Computed values

| Crystal | Space group | Functional | V/N [Å^3/atom] | lab value |
|---|---|---|---|---|
| LaB6 | Pm-3m | PET-MAD-S 1.6 (machine-learned potential) | 10.4 | volume = 10.26 Å³/atom (diffraction) |
| rock salt CaTe | No. 225 | DFT (PBEsol) | 31.2 | volume = 31.93 Å³/atom (diffraction) |